Simulation summary

HSEsol gives CsAu3Se2 in P-3m1 a volume per atom of 30.7 Å³ per atom. Measurements on CsAu3Se2 (P-3m1) find a volume of 29.64 Å³/atom (diffraction).
PBE predicts that Sr2FeN2 in I4/mmm has a volume per atom of 18.7 Å³ per atom.
HSE06 gives TlCu(CN)2 in P21/c a volume per atom of 22.1 Å³ per atom.
r2SCAN predicts that ThCr2Si2-type SrCo2P2 has a volume per atom of 16.5 Å³ per atom. Measurements on it find a volume of 16.71 Å³/atom (diffraction).
PBE gives CdP2O6 in I4122 a volume per atom of 32.3 Å³ per atom. Experiment gives CdP2O6 (C2/c) a volume of 13.41 Å³/atom (296 K, diffraction).
r2SCAN+rVV10 predicts that MnSn2 in I4/mcm has a volume per atom of 20.6 Å³ per atom. Experimentally, it has a volume of 20.13 Å³/atom (diffraction).
r2SCAN gives BaPa2O6 in R32 a volume per atom of 18.1 Å³ per atom.
HSE06 gives Cu2Ti3O7 in P-1 a volume per atom of 11.2 Å³ per atom.
r2SCAN gives CaGdAlO4 in I4mm a volume per atom of 11.4 Å³ per atom.
PBE predicts that AgAuTe4 in P2/c has a volume per atom of 29.4 Å³ per atom. Experimentally, it has a volume of 27.76 Å³/atom (diffraction).
r2SCAN gives CaPd2 in P63/mmc a volume per atom of 18.8 Å³ per atom.
r2SCAN predicts that Li2Mg3SnTe2 in P3m1 has a volume per atom of 27.3 Å³ per atom.
r2SCAN gives Ga6Te7I4 in Imm2 a volume per atom of 46.1 Å³ per atom.
r2SCAN+rVV10 predicts that EuBeSiO4 in P63 has a volume per atom of 11.8 Å³ per atom.
r2SCAN predicts that WReSi in Pnma (non-spin-polarized) has a volume per atom of 14.4 Å³ per atom.
r2SCAN+U predicts that FeOBr in Pca21 has a volume per atom of 22.9 Å³ per atom.
HSE06 predicts that Be2(BO3)(HF2) in C2 has a volume per atom of 10.7 Å³ per atom.
r2SCAN+U gives CoI2 in C2 a volume per atom of 68.1 Å³ per atom.
r2SCAN predicts that AcTh2P2 in I41/amd has a volume per atom of 30.4 Å³ per atom.
r2SCAN gives CrFeNi2 in P42/mmc a volume per atom of 11.4 Å³ per atom.
r2SCAN gives AlRhO2 in R-3m a volume per atom of 10.1 Å³ per atom.
r2SCAN gives Tl2HgSnTe4 in I-42m a volume per atom of 33.9 Å³ per atom. In experiments on it, the volume is 31.54 Å³/atom (175 K, diffraction).
r2SCAN+U predicts that RuVF6 in P-1 has a volume per atom of 12.3 Å³ per atom.
r2SCAN+U predicts that RbTiF5 in P21 has a volume per atom of 15.9 Å³ per atom.
r2SCAN+rVV10 predicts that RuOCl2·2H2O in C2/m has a volume per atom of 11.9 Å³ per atom.
PBE gives LuCu2 in Imma a volume per atom of 17.1 Å³ per atom.
r2SCAN gives Sr3Pd2 in P-3m1 a volume per atom of 30.9 Å³ per atom.
r2SCAN predicts that KLi2As in Pmmn has a volume per atom of 23.3 Å³ per atom.
r2SCAN predicts that CaAlSi in P21/c has a volume per atom of 22.1 Å³ per atom.
r2SCAN gives MgHf3Os2Cu in I4mm a volume per atom of 17.9 Å³ per atom.
r2SCAN gives SrOs2Si2 in I4/mmm (non-spin-polarized) a volume per atom of 18.2 Å³ per atom.
r2SCAN predicts that Li2MnN2 in I-42d has a volume per atom of 10.1 Å³ per atom.